DFT results

compound & space group & system & theory & remark & average volume per atom [Å^3/atom] & experiment \\
\hline
SrCaPb$_2$S$_4$ & #74 & - & MACE-MPA-0 (machine-learned potential) & - & 27 & - \\
SrIn$_2$O$_4$ & #40 & - & r²SCAN & - & 18 & SrIn2O4 (Pnma): volume 13.10 Å³/atom (diffraction) \\
NbRh$_3$ & #194 & - & PET-OMAD-S (machine-learned potential) & - & 14 & NbRh3 (Pm-3m): volume 14.34 Å³/atom (diffraction) \\
SnS$_2$ & #166 & - & HSE06+D3 & - & 24 & - \\
Cu$_4$Co$_8$Sn$_3$Si & #166 & at 8 GPa & r²SCAN & doubtful & 12 & - \\
In$_3$GaPAs$_3$ & #156 & +1.5% biaxial strain in the (0001) plane & DFT-LDA & - & 26 & - \\
Rb$_3$CrH$_6$ & #225 & - & B1WC & - & 17 & - \\
VRuCoPd & #47 & - & PET-OMat-S (machine-learned potential) & - & 13 & - \\
GeBi$_2$Te$_4$ & #119 & - & SevenNet-l3i5 (machine-learned potential) & - & 34 & GeBi2Te4 (R-3m): volume 29.61 Å³/atom (diffraction) \\
BaPtSi & #198 & - & GGA-PBEsol & - & 24 & - \\
Hg3S2Se & R3m & - & DFT-LDA & - & 26 & - \\
MgLa3Ru & Pm-3m & - & PET-MAD-S 1.6 (machine-learned potential) & - & 34 & - \\
C$_5$H$_3$Br$_2$N & #42 & - & DFT-LDA & - & 13 & - \\
CSe$_2$ & #136 & at 4 GPa, started as P41212 & r2SCAN+rVV10 & - & 23 & - \\
SnSb$_2$O$_6$ & #15 & - & r²SCAN & - & 13 & - \\
TaWCo3Cu & R3m & - & r²SCAN & - & 13 & - \\
Hf$_2$Sn & #139 & -1.5% biaxial strain in the (001) plane & r2SCAN+SOC & - & 21 & - \\
Sc$_2$FeAg & #123 & - & GGA-PBEsol & - & 17 & - \\
Zn$_2$STe & #122 & - & GGA-PBEsol & - & 23 & - \\
W3S2Se2Te2 & P3m1 & - & r2SCAN+D3(BJ) & - & 22 & - \\
InGaB$_2$N$_4$ & #1 & - & GGA-PBEsol & - & 9 & - \\
ReMoO$_6$ & #123 & - & GGA-PBEsol & - & 13 & - \\
In$_3$Al$_3$P$_5$Sb & #156 & -3% biaxial strain in the (10-10) plane & GGA-PBEsol & - & 23 & - \\
LaPt3 & Pm-3m & - & r²SCAN & - & 19 & volume 16.91 Å³/atom (diffraction) \\
AgBC$_4$N$_4$ & #215 & -0.8% biaxial strain in the (001) plane & HSE & - & 19 & - \\
C$_4$MnNS$_5$ & #15 & - & rVV10 & - & 22 & - \\
C$_{10}$H$_8$N$_2$S$_2$ & #14 & at 6 GPa & r2SCAN+rVV10 & - & 8 & C10H8N2S2 (P21/c) at ambient pressure: volume 10.94 Å³/atom (153 K, diffraction) \\
InGa4N2As3 & R3m & - & PET-MAD-S 1.6 (machine-learned potential) & - & 19 & - \\
CaCd$_2$P$_2$ & #164 & - & PBEsol+D3(BJ) & - & 21 & volume 22.28 Å³/atom (diffraction) \\
Hf$_2$TiSe$_4$Te$_2$ & #8 & - & rev-vdW-DF2 & - & 26 & - \\
MnCoGa & #107 & - & PET-OMat-S (machine-learned potential) & - & 13 & - \\
Mg$_2$SiO$_4$ & #164 & -0.8% biaxial strain in the (0001) plane & rigid-ion Morse (force field) & - & 11 & unstrained Mg2SiO4 (Pnma): volume 10.34 Å³/atom (296 K, diffraction) \\